First-principles data

AuAg (space group Pmma)
functional: r²SCAN+SOC
average volume per atom: 17.3 Å3/atom

DyPd2In (space group Fm-3m), (110) surface, 4.7 Å film
functional: PBEsol+SOC
E_surf: 0.90 J m⁻²

Ca1 Cl1 O1 (space group C2/m)
functional: HSE06+D3
lattice constant a: 6.233 angstrom
unit-cell parameter b: 4.368 angstrom
cell length c: 8.788 angstrom
calculated density: 2.547 g cm⁻³
mean nearest-neighbour distance: 2.194 angstrom
average O nearest-neighbor distance: 1.475 angstrom

La2 Sb1 (space group Pnma), (001) surface plane, 5.2 Å thick layer
functional: HSE06
calculated electronic band gap: 0.00 eV
experiment: bulk La2 Sb1 (I4/mmm): band gap = 0 eV (a metal, no gap)

Ag4 Au4 Sn1 (space group I4/mmm), (110) surface plane, 6.3 Å thick layer
functional: HSE12s
remark: doubtful
DOS within ~0.2 eV of EF: 0.342 states/eV per atom

Ba2Pd6SiAs (space group R-3m), (11-20) surface, 10.0 Å film
functional: LDA
workfunction: 3.79 eV

MgLa2Pt3Zn4 (space group C222)
functional: r²SCAN+SOC
DOS within ~0.4 eV of EF: 0.498 states/eV per atom

TaW (space group P-1)
functional: HSE06
DOS within ~0.4 eV of EF: 0.604 states/eV per atom

InAlO3 (space group Pnma), (100) surface, 5.2 Å film
functional: HSE06
E_surf: 1.33 J m⁻²

Ca6 O8 V1 (space group Fm-3m)
functional: HSE06
net spin moment: 0.07 μB/atom

La4 O9 Sr3 (space group R3)
functional: HSE06
formation energy from the elements: -3.20 eV/atom

In2 Mg1 P2 (space group P6_3/mmc)
functional: r2SCAN
average volume per atom: 22.8 Å3/atom

FeP (space group C2/m)
functional: PET-OMat-S (machine-learned potential)
bulk modulus B: 193 GPa
experiment: FeP (MnP-type orthorhombic, Pnma): bulk modulus = 205 GPa (high-pressure diffraction)

Rh3 Ta2 (space group Fdd2), (010) surface plane, 9.8 Å thick layer
functional: HSE06
workfunction: 4.56 eV

La4CoBi2 (space group I4/mmm), (100) surface, 5.0 Å film
functional: SevenNet-l3i5 (machine-learned potential)
E_surf: 0.38 J m⁻²

BaVS3 (space group C2221), (110) surface, 17.2 Å film
functional: r2SCAN
maximum site-projected spin moment: 1.013 μB